Simulation summary

Formula & Symmetry & Case & Functional & Remark & Result & lab value \\
\hline
BeZn5Se6 & P3m1 & - & r²SCAN & - & electron band mass 0.15 mₑ & - \\
Sr3Ga3Ge2SbO14 & P321 & -1.5% biaxial strain in the (0001) plane & r²SCAN & - & static dielectric constant κ 14.4 & - \\
TaPtGe & P2$_1$/m & - & BEEF-vdW & - & formation energy from the elements -0.32 eV/atom & - \\
SrPt$_3$Al$_2$ & P6/mmm & - & rev-vdW-DF2 & - & volume per atom 18.5 Å³ per atom & volume 18.02 Å³/atom (293 K, diffraction) \\
Hf$_3$Zn$_2$In & P4/mmm & - & HSE06 & - & C$_{33}$ 145.0 GPa; C$_{44}$ 73.13 GPa; Poisson's ratio (Voigt–Reuss–Hill average) 0.315; longitudinal sound velocity v$_l$ (polycrystalline) 3.869 km s⁻¹; v$_t$ (polycrystal) 2.012 km s⁻¹; Θ$_D$ (elastic) 250.2 K & - \\
CuInAu$_2$Sn$_2$ & R3m & - & mBEEF & doubtful: it includes the strain energy of another functional's geometry & formation energy from the elements -0.22 eV/atom & - \\
In$_2$Al$_3$As$_5$ & I$\bar{4}$m2 & - & r²SCAN & - & bulk modulus B 69 GPa & - \\
WMnFeAl & F-43m & +2% biaxial strain in the (001) plane & BEEF-vdW & - & volume per atom 12.9 Å³ per atom & - \\
Li$_2$LaBiSe$_2$S$_2$ & P2/m & - & PET-MAD-S 1.6+D3(BJ) (machine-learned potential) & - & volume per atom 23.1 Å³ per atom & - \\
In$_2$AsSb & R3m & - & LDA & doubtful: it includes the strain energy of another functional's geometry & formation energy from the elements -0.11 eV/atom & - \\
bismuth vanadium tetraoxide & C2 & - & PBEsol & - & volume per atom 15.0 Å³ per atom & BiVO4 (Pbcn): volume 13.44 Å³/atom (diffraction) \\
beryllium telluride & F$\bar{4}$3m & - & PBEsol & - & mean electronic dielectric constant ε$_∞$ 7.540; mean long-wavelength refractive index 2.746; double refraction (n$_e$ − n$_o$) 0.000 & electronic permittivity 6.9, refractive index 2.65 (at 589 nm) \\